Computed values

| formula | space group | system | method | atomic volume [Å^3/atom] | experiment |
|---|---|---|---|---|---|
| Ga2Al3N3P2 | R3m | at 2.5 GPa | SevenNet-0 (machine-learned potential) | 13.9 | - |
| Rh | P63/mmc | +2% biaxial strain in the (0001) plane | r2SCAN+SOC | 14.1 | unstrained Rh (Fm-3m): volume 13.75 Å³/atom (diffraction) |